cubic GdNiSb: calculated and measured properties

Lattice constant a
- calculated, GGA-PBE: 6.409 Å
- calculated, GGA-PBEsol: 6.31 Å
- experiment: 6.324 Å (powder)